Crystal & Symmetry & Case & measured & Functional & Remark & Result \\
\hline
NaErO$_2$ & R$\bar{3}$m & - & volume 13.72 Å³/atom (diffraction) & r²SCAN & - & mean atomic volume 13 A^3/atom \\
CdZnAsP & P2$_1$2$_1$2$_1$ & temperature: 600, bands: hse06, carriers: holes, doping: 19 & - & perturbation theory (r2SCAN) & - & ε$_∞$ (AMSET input) 15.4 \\
SrMnO$_3$ (strontium manganite) & Pm$\bar{3}$m & (210) face & - & r2SCAN+U & - & specific surface energy 1.5 J/m^2 \\
MnPtAl & P6$_3$/mmc & - & - & r2SCAN, from the optical spectrum & - & plasma frequency of the Drude term 6.47 eV \\
Sc$_3$WN & Pm$\bar{3}$m & - & - & r²SCAN & - & modulus of rigidity (G) 60 GPa; Young's modulus E 155 GPa \\
Nb$_3$As$_2$Te$_2$ & P$\bar{3}$m1 & - & - & linear response in r2SCAN & - & electron-phonon coupling constant λ (r2SCAN) 0.81 \\
InSnBi2 & P-4m2 & - & - & r²SCAN & - & Allen-Dynes logarithmic average frequency ω$_{ln}$ calculated with the r2SCAN functional 5.7 meV; London magnetic penetration depth of the defect-free crystal from r2SCAN 59 nm; r2SCAN superconducting coherence length in the clean limit 6451 nm; r2SCAN product λ⟨ω²⟩ of EPC constant and mean square phonon frequency 28 meV² \\
Ta$_3$V$_5$O$_{20}$ & P4 & - & - & r2SCAN+U, of the electrons alone, at long wavelengths & - & birefringence magnitude 0.322; refraction index 2.278 \\
MgPdO$_3$ & P$\bar{3}$1c & - & - & r2SCAN+rVV10 & - & net spin moment 0.0 μ_B/atom \\
BiScSe2 & R-3m & - & - & r2SCAN+rVV10 & - & bulk elastic modulus 58 GPa \\
Hf$_3$Ti$_7$O$_{20}$ & P2/c & gap: HSE06, wavelength: 589, thickness: 500 & - & r2SCAN with independent particles and HSE06's gap, where absorption reaches 1 per μm & by direct transitions alone, 0.09 eV above the indirect gap & photon energy at α = 1 × 10⁴ cm⁻¹ 4.51 eV \\
Li$_6$Pd$_5$As & C2/m & - & - & r²SCAN & - & mass per unit volume 6.54 g/cm^3; E$_{hull}$ (compound itself excluded from the hull) 31 meV per atom; cohesive energy E$_c$ 3.23 eV atom⁻¹; Fermi-level density of states 0.16 per eV per atom \\
Zn2Ni3O8 & C2/m & - & - & Boltzmann transport at a constant relaxation time (r2SCAN's bands fitted to HSE06's, with spin-orbit coupling) & - & maximum n-type power factor at 600 K (τ = 10 fs) 44.2 μW/(cm K²); doping-optimised n-type power factor along the most favourable axis at 600 K for a 10 fs scattering time 66.9 μW/(cm K²); maximum p-type power factor at 600 K (τ = 10 fs) 28.5 μW/(cm K²); peak thermoelectric power factor (PF) for holes along the most favourable axis at 600 K with a constant relaxation time of 10 fs 45.3 μW/(cm K²); electron conductivity effective mass at n = 10²¹ cm⁻³ and 600 K 1.87 m0; Seebeck coefficient at 600 K and an electron concentration of 10²¹ cm⁻³ in the constant relaxation time approximation -171 μV/K \\
SrIr2As2 & P4/nmm & spin-orbit: if heavy & - & Eliashberg theory (on r2SCAN's linear response, with PBEsol's spin-orbit correction) & - & superconducting critical temperature T$_c$ from the isotropic Eliashberg equations 0.4 K; anisotropic Eliashberg T$_c$ (r2SCAN, with any spin-orbit correction) 0.4 K; electron-phonon coupling constant 0.43; logarithmic average phonon frequency ω$_{log}$ in r2SCAN, including any spin-orbit correction 12.5 meV; linear specific heat coefficient γ$_{el}$ (r2SCAN, incl. any SOC correction) 5.99 mJ/(mol K²); intrinsic London penetration depth from r²SCAN, with any correction for spin-orbit coupling 67 nm \\
(10-10) hexagonal Dy2 N1 Pb1 surface & P6$_{3}$/mmc & - & - & r²SCAN & - & work function Φ 3.1 eV \\
K5AlO4 & P21/c & - & - & r²SCAN & - & mass per unit volume 2.55 g/cm^3; E$_{hull}$ (compound itself excluded from the hull) -13 meV per atom; cohesive energy E$_c$ 3.80 eV atom⁻¹ \\